Benchmark for C14H18N6 (P-1)

Volume. Calculations give 8.01 Å³/atom with r2SCAN+rVV10. In the lab it is 8.11 Å³/atom (294 K, diffraction).